DFT results

At the mBEEF level, hexagonal TlLaSeTe (P-6m2) shows a computed minimum direct band gap of 2.345 eV.
At the r²SCAN level, hexagonal Rh3CaGe2 (P6/mmm) (remark: doubtful: the k-mesh, or the interpolation on it, may be too coarse) shows a density of states N(E) averaged over approximately EF ± 0.2 eV of 0.300 states/eV per atom.
According to r²SCAN, wolframite WNiO4 (biaxially strained by -1% in the (010) plane) has a maximum spin magnetic moment on a single atom of 1.660 μ_B, a median optical excitation energy of 5.810 eV, an E(ε) − E(0) of 2.173 meV atom⁻¹ and an avg. in-plane stress (+ = tension) of -3.041 GPa. Experiment gives WNiO4 (P2/c) an ordered moment of 2.25 μB (for Ni, by neutron diffraction, on a single crystal).
At the r²SCAN level, CoAuCu4Sn6 (P-3m1) (at 10 GPa) shows an average volume per atom of 17.4 Å³/atom.
At the BLYP level, half-Heusler NiScSb shows a computed band gap Eg of 0.33 eV. Experimentally, it has a band gap of 0.38 eV (Arrhenius fit of resistivity).
At the HSE06+D3 level, monoclinic C7H8N4Te (P21) (biaxially strained by -2% in the (010) plane) shows a computed band gap Eg of 2.40 eV.
At the GGA-PBEsol level, tetragonal CuNi2Al4Co (P4mm) shows a density of states N(E) averaged over approximately EF ± 0.2 eV of 0.358 states/eV per atom, a spin polarization around the Fermi energy of 10.35 %, an isotropic shear modulus μ (Hill approximation) of 77.79 GPa, a Young's modulus (Voigt–Reuss–Hill average) of 201.6 GPa, an elastic tensor component C11 of 215.8 GPa and an elastic tensor component C12 of 141.0 GPa.
At the GGA-PBEsol level, trigonal AgOsTaO6 (P312) shows a density of states N(E) averaged over approximately EF ± 0.2 eV of 0.452 states/eV per atom, a spin polarization around the Fermi energy of 29.87 % and a maximum spin magnetic moment on a single atom of 1.223 μ_B.
According to HSE, Mg2Cd4Se2S3Te (Cm) (+5.4% shear strain between [100] and [010]) has a computed minimum direct band gap of 1.780 eV, an E(ε) − E(0) of 4.977 meV atom⁻¹ and a tangential stress of 1.083 GPa.
At the r²SCAN level, orthorhombic TiHf3C3N (Amm2) shows a density ρ of 11.24 g/cm^3, a mean nearest-neighbour distance of 2.245 Å, an a of 3.206 Å, a b-axis length of 6.403 Å, a lattice parameter c of 9.113 Å and a mean bond length between the Ti site and its 6 nearest neighbours of 2.242 Å.
According to GGA-PBEsol, rhombohedral Al5GaInP7 (R3m) has a compression modulus of 83 GPa.
At the r2SCAN+D3(BJ) level, trigonal ZrHf2SeTe5 (P3m1) shows a computed band gap Eg of 0.00 eV.
According to LDA, FePtPdCu (I-4m2) has a density of states N(E) averaged over approximately EF ± 0.2 eV of 0.531 states/eV per atom, a Fermi velocity averaged over the Fermi surface of 4.525 10⁵ m/s, a spin polarization around the Fermi energy of -36.35 %, a maximum spin magnetic moment on a single atom of 2.960 μ_B, a uniaxial magnetocrystalline anisotropy constant Ku (positive for easy axis) of -1.613 MJ/m³ and a μ_orb of the most magnetic element of 0.110 μ_B.
According to r²SCAN, Cu7PtAu (Imm2) (+2.4% biaxial strain in the (100) plane, other dimensions held) has a density of states N(E) averaged over approximately EF ± 0.2 eV of 0.319 states/eV per atom, an E(ε) − E(0) of 15.01 meV atom⁻¹ and an avg. in-plane stress (+ = tension) of 7.820 GPa.
According to MACE-MPA-0 (machine-learned potential), rhombohedral SnZrHfSe6 (R-3) (R-3 chemical order, 100% hetero-pairs) (remark: doubtful: it includes the strain energy of another functional's geometry) has a relative energy vs. R3 ordering of -0.291 meV atom⁻¹.
At the SevenNet-l3i5 (machine-learned potential) level, BaLaTi2S5 (P4/mmm) shows an average volume per atom of 22.7 Å³/atom.
At the r2SCAN+rVV10 level, LaGeTeO6 (P312) (remark: doubtful: it includes the strain energy of another functional's geometry) shows a heat of formation of -2.13 eV/atom.
According to WC, bcc Ni has a computed band gap Eg of 0.00 eV. Measurements on Ni (phase not stated) find a band gap of 0 eV (a metal, no gap).
According to BLYP, tetragonal GaTa4B (P4/mcc) has a density of states N(E) averaged over approximately EF ± 0.4 eV of 0.496 states/eV per atom.
According to MS2, triclinic Cu4Pb4TeSSe4 (P-1) (keeping the Ba4Cu4TeSSe4 lattice) has a computed band gap Eg of 0.00 eV.
At the rev-vdW-DF2 level, orthorhombic ordered SnSe0.5Te0.5 (Pmn21) (+2.4% strain applied along the [100] axis) shows an average volume per atom of 30.1 Å³/atom.
According to MACE-MPA-0 (machine-learned potential), tetragonal Ni12FeSn3 (P4/mmm) (remark: without LO-TO splitting) has a highest Γ-point phonon frequency of 256 cm^-1.
At the SevenNet-l3i5+D3(BJ) (machine-learned potential) level, CsNiIrCl6 (P312) shows a lowest optical phonon frequency at Γ (imaginary shown as negative) of 39.21 cm^-1.
According to GGA-PBEsol, orthorhombic Zn2PdCu3Ca (Fmm2) (biaxially strained by +0.8% in the (001) plane) (remark: doubtful) has a density of states N(E) averaged over approximately EF ± 0.2 eV of 0.363 states/eV per atom.
According to r²SCAN, orthorhombic GaIn3Au2Ag10 (Pmmm) has a density ρ of 10.85 g/cm^3, a mean nearest-neighbour distance of 2.908 Å, an a of 5.848 Å, a b-axis length of 5.857 Å, a lattice parameter c of 8.432 Å and a mean bond length between the Ga site and its 12 nearest neighbours of 2.919 Å.
At the GGA-PBEsol level, triclinic SnCu2SiCl12 (P-1) shows a heat of formation of -0.76 eV/atom.
At the EAM (force field) level, orthorhombic Ni5Co4Cu3 (Pmm2) (P = 5 GPa) shows an average volume per atom of 10.9 Å³/atom.
At the GGA-PBEsol level, Cu2HgSnS3Se (Cm) shows a heat of formation of -0.31 eV/atom.
According to r²SCAN, monoclinic CdPbSe2 (C2/m) has a heat of formation of -0.65 eV/atom.
At the PBEsol+DMFT level, monoclinic Mo2MnMgO8 (P2) (biaxially strained by -0.5% in the (010) plane) shows a computed band gap Eg of 2.20 eV.
At the HSE06+D3 level, orthorhombic Sn2CdMgO4 (Pmm2) shows a computed minimum direct band gap of 0.934 eV and a median optical excitation energy of 4.450 eV.
At the SevenNet-0 (machine-learned potential) level, Cs2PF6 (Fm-3m) shows a lowest optical phonon frequency at Γ (imaginary shown as negative) of -33.59 cm^-1.